Compound  Space group  Case  lab value  Theory  Remark  Result
(100) Pd2CuIn surface  I4/mmm, tetragonal  8.1 Å film  -  r2SCAN+SOC  -  density of states within about 0.2 eV of the Fermi level 0.409 states/eV per atom
FeCo6Ni2  -  (001) film, about 10 Å thick (on the ordered crystal's own axes), with Mn for the outermost Co  -  r²SCAN  -  density of states within about 0.2 eV of the Fermi level 0.799 states/eV per atom; spin polarisation near the Fermi level -62.98 %; largest spin moment on one atom 3.813 μB
AuCu4  Immm  (010) surface, 5.3 Å film  -  PBEsol  -  density of states within about 0.2 eV of the Fermi level 0.300 states/eV per atom
(100) Ba2Sc2Sb2P surface  I4/mmm, tetragonal  7.4 Å film  -  r2SCAN+SOC  -  density of states within about 0.2 eV of the Fermi level 0.609 states/eV per atom
(010) HfPtSi surface  P2_1/m, monoclinic  5.8 Å film  -  PBEsol  -  density of states within about 0.2 eV of the Fermi level 0.591 states/eV per atom
Ca4AuSnN2  Amm2, orthorhombic  -  -  r2SCAN+SOC  -  density of states within about 0.2 eV of the Fermi level 0.231 states/eV per atom
Mg2Rh  I4/mmm  -  -  WC  -  density of states within about 0.2 eV of the Fermi level 0.328 states/eV per atom; mean Fermi velocity 7.231 10⁵ m/s
(110) Ag7Cu3 surface  P4/mmm, tetragonal  8.1 Å film  -  optB88-vdW  -  density of states within about 0.2 eV of the Fermi level 0.305 states/eV per atom
TiNbMnRu  -  (110) film, about 9 Å thick  -  HSE06  -  density of states within about 0.2 eV of the Fermi level 0.365 states/eV per atom
(100) Ca2Au2Cu surface  Immm, orthorhombic  6.3 Å film  -  AM05  doubtful  density of states within about 0.2 eV of the Fermi level 0.547 states/eV per atom
UAsS  I4/mmm, tetragonal  -  UAsS (P4/nmm): ordered moment = 1.24 μB (for U, by neutron scattering)  r²SCAN  -  density of states within about 0.2 eV of the Fermi level 0.785 states/eV per atom; spin polarisation near the Fermi level 81.79 %; largest spin moment on one atom 2.396 μB
(110) TaNb10 surface  C2/m, monoclinic  9.6 Å film  -  HSE12s  -  density of states within about 0.2 eV of the Fermi level 0.875 states/eV per atom